[HSE] Ba₄CuPdO₆ [No. 12]: calculated bandgap = 0.0 eV
[WC] In₂Ga₂AsSb₃ [No. 25], under biaxial strain of +2% in the (100) plane: calculated bandgap = 0.0 eV
[M06-HF] wurtzite MgTe [No. 186], under +1.5% shear between [11-20] and [0001]: calculated bandgap = 7.5 eV; vs expt.: unstrained MgTe (β, wurtzite, P63mc): band gap 3.49 eV (direct)
[optPBE-vdW] Ir₂NiAu₂ [No. 166]: calculated bandgap = 0.0 eV
[r²SCAN] Y2In2S [R-3m], -1% biaxial strain in the (0001) plane: calculated bandgap = 0.0 eV
[HSE] Y2Pt3NiAl2 [P3m1]: calculated bandgap = 0.0 eV
[HSE] V₂Au [No. 12], -2.4% axial strain in the [001] direction: calculated bandgap = 0.0 eV
[HSEsol] orthorhombic MgGeN2 [Pna21]: calculated bandgap = 4.1 eV; vs expt.: MgGeN2 (Pna21): band gap 4.28 eV (film, optical transmittance)
[HSE12s] AgIn₂ [No. 225]: calculated bandgap = 0.0 eV; vs expt.: AgIn2 (C16, I4/mcm): band gap 0 eV (a metal, no gap)
[GLLB-SC] ZnHfO₃ [No. 161], uniaxially strained by +1.5% along [1-100], zero transverse strain: calculated bandgap = 6.0 eV
[r²SCAN] InYO₂ [No. 166]: calculated bandgap = 0.0 eV
[HISS] Fe₂Rh [No. 227]: calculated bandgap = 0.0 eV
[HSE] Cd₄ZnSSe₄ [No. 160]: calculated bandgap = 1.6 eV
[CAM-B3LYP] HfSnS₄ [No. 164]: calculated bandgap = 4.7 eV
[HISS] YScCTe [P-6m2]: calculated bandgap = 0.0 eV
[r²SCAN50] LiF₂ [No. 2]: calculated bandgap = 8.5 eV
[HSE] BaTaNbO₆ [No. 8], +0.75% axial strain in the [001] direction: calculated bandgap = 5.2 eV
[r²SCANh] ε-InSe [No. 187]: calculated bandgap = 1.3 eV; vs expt.: band gap 1.31 eV (4 K, near-band-edge photoluminescence peak)
[HSE] rock-salt YN [Fm-3m]: calculated bandgap = 1.1 eV; vs expt.: band gap 1.5 eV
[HSE] ZnGeAs₂ [No. 33]: calculated bandgap = 1.1 eV; vs expt.: ZnGeAs2 (chalcopyrite, I-42d): band gap 1.15 eV (300 K)
[r²SCAN+rVV10] ilmenite-type MnNiO₃, under biaxial strain of -3% in the (0001) plane: calculated bandgap = 1.9 eV; vs expt.: MnNiO3 (rhombohedral, R-3): band gap 2.2 eV (nanostructure, UV-visible absorption)
[rVV10] C₅N₄ [No. 161], at 2 gigapascals: calculated bandgap = 5.3 eV
[revPBE0] MgAgP [No. 129]: calculated bandgap = 0.9 eV
[SG4] Hg₂Zn₃S₃Te₂ [No. 160], lattice fixed to that of Cd₂Zn₃S₃Te₂: calculated bandgap = 0.0 eV
[HSE] SnSeTe [No. 164], lattice fixed to that of PtSeTe: calculated bandgap = 0.0 eV
[HSE] LaPtNiSn [No. 160]: calculated bandgap = 0.0 eV
[HSE] K₂NaAgF₆ [No. 225], lattice fixed to that of K₂NaCuF₆ (remark: doubtful: a missing or small moment may come from starting with too little spin, or none): calculated bandgap = 0.0 eV
[HISS] Sc₃InAl₂N₆ [No. 156]: calculated bandgap = 2.2 eV
[HSE] CuInS2 [P3m1]: calculated bandgap = 0.0 eV; vs expt.: CuInS2 (I-42d): band gap 1.55 eV (bulk)
[r²SCAN] NaScS₂ [No. 164]: calculated bandgap = 2.0 eV
[evGW@r²SCAN] SbAlO₃ [No. 221]: calculated bandgap = 1.7 eV
[HSE] PbCdSn2Sb4 [I-4], -0.8% biaxial strain in the (001) plane: calculated bandgap = 0.0 eV